Calculated properties

## trigonal SrAl2Si2O8 (P-3), using the BaAl2Si2O8 cell parameters
HSE06+BSE results
E_b^exc of the direct-exciton ground state: 1.006 eV
lowest optically allowed excitonic transition energy: 5.533 eV
BSE refractive index at 589 nm: 1.651
measured: unstrained SrAl2Si2O8 (phase not stated): refractive index 1.586 (at 589 nm, greatest principal value)

## orthorhombic Ga4AlP4Sb (Imm2)
DFT-LDA results
volume: 21.2 A^3/atom

## rhombohedral CaScTeSe (R3m)
HSE03 results
DOS within ~0.2 eV of E_F: 0.461 states/eV per atom
average Fermi velocity: 4.784 10⁵ m/s

## tetragonal ZrAuAl5 (P4/mmm)
r²SCAN results
D_calc: 5.663 g/cm3
avg. NN distance r_NN: 2.686 Å
unit cell dimension a: 4.139 Å
lattice constant c: 7.242 Å
mean distance d_avg of the 8 nearest atoms from the Au site: 2.593 Å

## rhombohedral B2NP (R3m), +4.5% isotropic strain within the (10-10) plane
r²SCAN results
calculated min. direct gap: 0.778 eV

## MgZnO2 (P-4m2), at 1.5 GPa
r²SCAN results
dilatation ΔV/V: -1.052 %

## cubic KSrRhH6 (F-43m)
PBEsol+DMFT results
largest local d moment surviving at long times in the paramagnet: 0.000 Bohr magnetons
maximum equal-time d-shell moment: 1.053 Bohr magnetons

## tetragonal Au4Al2Sn3BiSb2 (I-42m)
GGA-PBEsol results
lowest q = 0 optical phonon frequency ν_opt (minus sign if imaginary): 39.67 cm^-1

## monoclinic AlIn3S2Se4 (Cm)
HSE results
D_calc: 3.838 g/cm3
avg. NN distance r_NN: 2.395 Å
unit cell dimension a: 13.65 Å
lattice parameter b: 7.483 Å
lattice constant c: 7.261 Å
β (conventional cell): 118.8 deg

## NaRhCl6 (R-3)
SevenNet-0 (machine-learned potential) results
remark: doubtful: it relaxed to a cell whose proportions differ from the given one's by over 8%
lowest q = 0 optical phonon frequency ν_opt (minus sign if imaginary): 48.74 cm^-1

## rhombohedral Zn2In3GaO8 (R-3m)
HSE results
calculated min. direct gap: 3.147 eV

## C49-TiSi2, +1% isotropic strain within the (100) plane
HSE results
calculated energy band gap: 0.00 eV
measured: unstrained TiSi2 (C49, Cmcm): band gap 0 eV (metallic, no gap)

## orthorhombic Sr2HfO4 (Pbam)
GGA-PBEsol results
volume: 14.6 A^3/atom

## kesterite-type Cu2ZnSnS4, -2.4% isotropic strain within the (001) plane
PET-OMat-S (machine-learned potential) results
average lattice thermal conductivity at 300 K: 9.076 W/m-K
κ_L perpendicular to c at 300 K: 8.844 W/m-K
c-axis lattice thermal conductivity at 300 K: 9.541 W/m-K
average lattice thermal conductivity of the isotopically pure crystal at 300 K: 9.197 W/m-K
measured: unstrained Cu2ZnSnS4 (I-4): thermal conductivity 4.72 W/(m K) (300 K), thermal conductivity 5.1 W/(m K) (single crystal, 295 K, 3-omega method)

## trigonal LaMnNbO6 (P312)
HSE results
calculated energy band gap: 4.01 eV

## orthorhombic NbTaWMo (Pmmm)
rSCAN results
volume: 16.7 A^3/atom

## trigonal Cd3Zn3SeTe5 (P3m1), +3% strain applied along the [0001] axis
HSE results
volume: 31.6 A^3/atom

## Ti3Cu3SiGe2 (P-62m), on the lattice of Sc3Cu3SiGe2
r²SCAN results
DOS within ~0.2 eV of E_F: 0.888 states/eV per atom

## Ti3AuN2 (P63/mmc)
MACE-MPA-0 (machine-learned potential) results
incompressibility: 175 GPa

## rhombohedral CaAg2Ge (R-3m)
r²SCAN+SOC results
volume: 21.7 A^3/atom

## tetragonal TiNb2Ga (P4/mmm)
r²SCAN-L results
volume: 16.8 A^3/atom

## tetragonal MoSnS4 (I-4)
HSE results
calculated energy band gap: 0.29 eV

## trigonal BaSrAlGa3O8 (P3)
r²SCAN results
calculated energy band gap: 3.87 eV

## tetragonal AgFeS2 (I-4)
r²SCAN results
calculated min. direct gap: 1.126 eV

## orthorhombic Zn2Cd3SSe4 (Imm2), +0.75% isotropic strain within the (001) plane
Stillinger-Weber (force field) results
E(ε) − E(0): 0.880 meV per atom
mean in-plane stress σ_∥ (positive = tensile): 0.744 GPa

## tetragonal FeIrNi (I4mm)
LDA (VWN) results
magnetic moment per atom: 0.81 Bohr magnetons per atom

## InAl3As2Sb2 (R3m), at 3 GPa
GGA-PBEsol results
remark: without LO-TO splitting
ω_max(Γ): 380 cm^-1

## wolframite-type ScNbO4, -2% strain applied along the [001] axis
r²SCAN results
unit cell dimension a: 4.866 Å
lattice parameter b: 5.706 Å
lattice constant c: 4.991 Å
D_calc: 4.838 g/cm3
avg. NN distance r_NN: 1.937 Å
shortest center-to-vertex distance in the O coordination polyhedron: 1.880 Å

## orthorhombic PdSn2 (Pnnm)
r²SCAN results
D_calc: 8.408 g/cm3
avg. NN distance r_NN: 2.710 Å
unit cell dimension a: 6.436 Å
lattice parameter b: 6.519 Å
lattice constant c: 3.237 Å
mean distance d_avg of the 4 nearest atoms from the Sn site: 2.767 Å

## rhombohedral InAl4As4Sb (R3m)
r²SCAN results
electron effective mass m*: 0.11 m_e

## monoclinic MgV2S6 (C2/m), +3% isotropic strain within the (001) plane
PET-OMAD-S (machine-learned potential) results
E(ε) − E(0): 7.992 meV per atom
mean in-plane stress σ_∥ (positive = tensile): 1.588 GPa

## Mg3BN3 (P63/mmc), +0.5% biaxial strain in the (11-20) plane
HSE results
unit cell dimension a: 3.540 Å
lattice constant c: 16.11 Å
D_calc: 2.401 g/cm3
avg. NN distance r_NN: 1.740 Å
shortest center-to-vertex distance in the Mg coordination polyhedron: 2.038 Å
longest Mg–neighbour distance in the first coordination sphere: 2.141 Å
measured: Mg3BN3 (hexagonal, Mg3BN3(I), low-pressure phase, P63/mmc): density 2.39 g/cm³; unstrained Mg3BN3 (P63/mmc): a = 3.545, c = 16.035 Å (diffraction)